Computed values

When Co3 Mn3 Sn2 (P4̄m2, tetragonal) is calculated with MACE-MPA-0 (machine-learned potential), the mean atomic volume is 14.0 Å³/atom.

We ran r²SCAN+D3(BJ) on Re1 S8 V3 (Pmm2, orthorhombic) and found that its mean atomic volume is 17.2 Å³/atom.

We ran rigid-ion Morse (force field) on TiSi3O8 (P3) (at 1.5 GPa) and found that its mean atomic volume is 17.6 Å³/atom.

When Rb4Ca3CdCl12 (Im-3m) (+0.75% uniaxial strain along [001]) is calculated with LDA, the mean atomic volume is 28.1 Å³/atom.

When Lu1 Nb1 O8 Si2 (I4̄m2, tetragonal) (biaxially strained by +3% in the (001) plane) is calculated with PBEsol, the mean atomic volume is 11.2 Å³/atom.

We ran PBE on Ca1 Mn1 Te2 (C2/m, monoclinic) and found that its mean atomic volume is 28.5 Å³/atom.

We ran MACE-MPA-0 (machine-learned potential) on Mn2FePtNi4 (Pmm2) (-1.5% biaxial strain in the (010) plane) and found that its mean atomic volume is 12.1 Å³/atom.

We ran PET-MAD-S 1.6 (machine-learned potential) on K1 La1 O6 Ti2 (Fm3̄m, cubic) and found that its mean atomic volume is 11.8 Å³/atom.

When Ag5 Cu1 Sn2 (Pmm2, orthorhombic) (biaxially strained by -3% in the (100) plane) is calculated with PET-OMAD-S (machine-learned potential), the mean atomic volume is 17.0 Å³/atom.

We ran MACE-MPA-0 (machine-learned potential) on Ba2TiPbO6 (P4/mmm) (at 10 GPa) and found that its mean atomic volume is 13.8 Å³/atom.

We ran GFN1-xTB (tight binding) on Ge1 N4 Si2 (Pm, monoclinic) (uniaxial [001] strain of -0.8%) and found that its mean atomic volume is 11.8 Å³/atom.

We ran GFN1-xTB (tight binding) on Mo1 Se8 W3 (Imm2, orthorhombic) (biaxially strained by -0.5% in the (001) plane) and found that its mean atomic volume is 18.9 Å³/atom.

Experiment gives ZrN (Fm-3m) a volume of 11.99 Å³/atom (diffraction). When ZrN (zirconium nitride) (P6₃/mmc, hexagonal) is calculated with PBEsol, the mean atomic volume is 11.8 Å³/atom.

We ran PBEsol on Mo2 Ni9 Ti1 (R3m, rhombohedral) (uniaxial [0001] strain of +1%) and found that its mean atomic volume is 11.5 Å³/atom.

When MgZnO2 (P3m1) (P3m1 order with 33% unlike pairs) is calculated with optB88-vdW, the mean atomic volume is 12.2 Å³/atom.

We ran GFN1-xTB (tight binding) on PbSiGe6 (Amm2) (+1.6% uniaxial strain along [010]) and found that its mean atomic volume is 26.2 Å³/atom.